Computed values

PET-MAD-S 1.6 (machine-learned potential) run on Ta3Mo3Pt2 [R32] finished: S-wave velocity of the polycrystalline material = 2.187 km/s, Debye temperature from elastic wave velocities = 288.2 K
PET-OMat-S (machine-learned potential) run on Ga4Se2Te3S [P1] finished: bulk modulus B_0 = 23 GPa
r2SCAN run on CsAgF5 [C2/m] (remark: doubtful: two programs disagree under PBEsol) finished: lattice constant a = 11.02 Å
r2SCAN run on ZrMoZn4 [F-43m], (111) biaxial strain, ε_∥ = +1%, ε_⊥ = 0 (remark: without LO-TO splitting) finished: highest phonon wavenumber at q = 0 (without LO–TO splitting) = 311 cm^-1
r2SCAN run on CsRbCdSnCl6 [R3] finished: volume = 31.1 Å³/atom
LDA run on TiOsIrIn [F-43m] finished: DOS near E_F (about ±0.2 eV) = 0.271 states/eV per atom, average Fermi velocity = 1.853 10⁵ m/s
MACE-MPA-0 (machine-learned potential) run on Mn2CoSn [F-43m], +1% biaxial strain parallel to (111) finished: volume = 14.0 Å³/atom
HSE06 run on Mg4HgS2Se3 [R3m], +2.4% shear strain between [11-20] and [0001] finished: calculated bandgap energy = 1.69 eV
PBEsol run on CsLiTeBr6 [P312] finished: modulus of rigidity (Hill average) = 4.51 GPa, Young's modulus (Voigt–Reuss–Hill average) = 11.92 GPa, C11 = 19.21 GPa, C12 = 8.26 GPa, C13 = 8.13 GPa, C33 = 14.38 GPa
r2SCAN run on LaAg2GeSi [I4mm], -1.2% biaxial strain parallel to (001) finished: lattice constant a = 4.284 Å, c-axis lattice parameter = 10.92 Å, D_calc = 7.544 g/cm^3, ⟨d_NN⟩ = 2.641 Å, shortest Ge–neighbor distance in the first coordination shell = 2.398 Å, longest Ge bond length in the first coordination shell = 2.685 Å
PBEsol run on Cu4Zn2Si2Se5S3 [P1], +6.75% shear, axes [001] and [100] (remark: without LO-TO splitting) finished: highest phonon wavenumber at q = 0 (without LO–TO splitting) = 469 cm^-1
BLYP run on LaSe2 [Immm], +1.5% biaxial strain parallel to (010) finished: calculated E_g^dir = 1.441 eV
r2SCAN run on Ca4Co [Pm-3m] (remark: without LO-TO splitting) finished: highest phonon wavenumber at q = 0 (without LO–TO splitting) = 200 cm^-1
PBEsol run on InAlPBi [P2221] (remark: without LO-TO splitting) finished: highest phonon wavenumber at q = 0 (without LO–TO splitting) = 363 cm^-1
MACE-MPA-0+D3(BJ) (machine-learned potential) run on MgVO2 [C2/m] finished: volume = 10.3 Å³/atom
PBEsol+DMFT run on YTi2Al6 [P6/mmm], on the lattice of YSc2Al6 finished: largest paramagnetic-state d-shell local moment at long times = 0.272 μ_B, highest instantaneous on-site magnetic moment of the d electrons = 1.704 μ_B, quasiparticle mass enhancement = 1.221
PET-OMat-S (machine-learned potential) run on CoAuBi3 [P2_1/m], -1% biaxial strain parallel to (001) finished: volume = 25.2 Å³/atom
SCAN run on KGeP [P3m1] finished: calculated E_g^dir = 1.071 eV
r2SCAN run on ordered Mg0.75Hg0.25S [P-43m], +3% biaxial strain parallel to (110) finished: volume = 24.2 Å³/atom
HISS+SOC run on NaCdIrH6 [F-43m] finished: lowest zone-center optical phonon frequency (negative if imaginary) = 67.92 cm^-1
LDA run on ZrGeO4 [Cmmm] finished: electron band mass = 0.38 m_0
PBEsol run on WRu2Zn [P4/mmm] finished: ΔH_f = -0.08 eV atom⁻¹
optB88-vdW run on Hf3Ru2Cu [P4/mmm] finished: calculated bandgap energy = 0.00 eV
optB88-vdW run on Ca2Sb [P4/nmm] finished: volume = 30.9 Å³/atom; vs experiment: Ca2Sb (I4mm): volume = 30.04 Å³/atom (diffraction)
LDA run on Pb3S2Cl2 [C2/m] finished: volume = 29.2 Å³/atom
r2SCAN run on Pd3Zn [Pm-3m], -0.75% biaxial strain parallel to (001) finished: lowest zone-center optical phonon frequency (negative if imaginary) = 132.0 cm^-1
mBEEF run on CsCl-type CaPd [Pm-3m] finished: DOS near E_F (about ±0.4 eV) = 0.337 states/eV per atom
LDA run on RbKH2Cl4 [I422] finished: electron band mass = 0.41 m_0
PET-OMat-S (machine-learned potential) run on rock-salt MgO finished: volume = 9.6 Å³/atom; vs experiment: volume = 9.34 Å³/atom (300 K, diffraction)
PET-OMat-S (machine-learned potential) run on V3Ni2 [I4/mmm] finished: ΔH_f = -0.15 eV atom⁻¹
BEEF-vdW run on Rh5Au4 [I4/mmm] finished: DOS near E_F (about ±0.4 eV) = 1.597 states/eV per atom
PBEsol run on Na2LiSe3 [Cm] finished: electron band mass = 0.42 m_0